Simulation summary

According to rev-vdW-DF2, TiIrCdAl (F-43m) has a calculated smallest direct gap of 0.947 eV. At the HSE06+D3(BJ) level, P (elemental phosphorus) (P2/m) (uniaxially strained by +0.5% along [010]) shows a volume of 18 Å³/atom. When unstrained P (Cmce) is measured, the volume is 19.03 Å³/atom (293 K, diffraction). At the LDA level, CsAgO2 (Pmmm) (remark: without LO-TO splitting) shows a highest zone-center phonon frequency of 571 cm-1. According to r2SCAN, B6N2P2SbAs (P1) has a formation energy of -0.2 eV/atom. According to rev-vdW-DF2, SiC (P-6m2) (-2% uniaxial strain along [0001]) has a volume of 14 Å³/atom. Experiment gives unstrained SiC (R3m) a volume of 10.33 Å³/atom (diffraction). At the PBEsol level, MnNi5 (P-6m2) shows a formation energy of 0.0 eV/atom. According to SevenNet-l3i5 (machine-learned potential), In2Ga2PSb3 (Cm) has an elastic Debye temperature of 205.2 K. At the r2SCAN level, Mg2TiSe4 (Fd-3m) (at a pressure of 1.5 GPa) shows a lattice constant a of 10.88 Å, a density of 4.254 g/cm³, a mean distance to the nearest neighbour of 2.481 Å and a mean distance from the Ti site to its 4 nearest neighbours of 2.394 Å.